Simulation summary

manganese metasilicate clinopyroxene by PBE+D3 (remark: D3 may have made this false) → calculated least direct gap 1.91 eV
SnNb2O6 (tin niobate) [No. 15], at the r2SCAN geometry by r²SCANh → calculated least direct gap 2.61 eV
orthorhombic lanthanum gallate by optB86b-vdW → calculated least direct gap 3.67 eV; vs observed: band gap 4.4 eV
B1 holmium nitride, at the r2SCAN geometry by B3LYP (remark: 4f levels left out) → calculated least direct gap 1.79 eV; vs observed: HoN (Fm-3m): smallest direct gap 1.48 eV (film, optical spectroscopy)
CaV2O6 (calcium metavanadate) [No. 12] by B3LYP (remark: it relaxed far from the starting structure) → calculated least direct gap 4.80 eV
NaSc(SeO3)2 [No. 62], at the r2SCAN geometry by G0W0 from PBE → calculated least direct gap 6.36 eV; vs observed: optical gap 5.5 eV (298 K, UV-vis diffuse reflectance)
Ba3Bi2TeO9 [No. 165], at the r2SCAN geometry by r²SCANh → calculated least direct gap 3.32 eV
EuTiO3 [Pm-3m] by HSE06+D3 → calculated least direct gap 0.60 eV
zinc gallate spinel by HSE06 hybrid DFT → calculated least direct gap 4.55 eV
rutile titanium dioxide, at the r2SCAN geometry by r²SCANh → calculated least direct gap 3.07 eV; vs observed: smallest direct gap 3.2 eV (rutile)
CsBi3Se5 [No. 62], r2SCAN+rVV10 optimized structure by PBE0 → calculated least direct gap 2.15 eV
monoclinic copper germanium sulfide [No. 9] by HSE06 hybrid DFT → calculated least direct gap 1.35 eV; vs observed: band gap 1.59 eV (exciton photoluminescence)